Calculated properties

[PBEsol] CuCrO2 (space group P6_3/mmc, #194), +1.5% equibiaxial strain in (0001): V/N = 11.0 A^3/atom; vs observed: unstrained CuCrO2 (P63/mmc): volume = 10.92 Å³/atom (diffraction)
[revTPSS] tetragonal CsAuBr3 perovskite, -0.8% equibiaxial strain in (001): V/N = 34.6 A^3/atom
[r2SCAN] rutile-type WO2, pressurized to 1.5 GPa: V/N = 11.0 A^3/atom; vs observed: WO2 (P21/c) at ambient pressure: volume = 11.09 Å³/atom (diffraction)
[HSE06] Mg3Y2LuN3O3 (space group C2/m, #12): V/N = 12.4 A^3/atom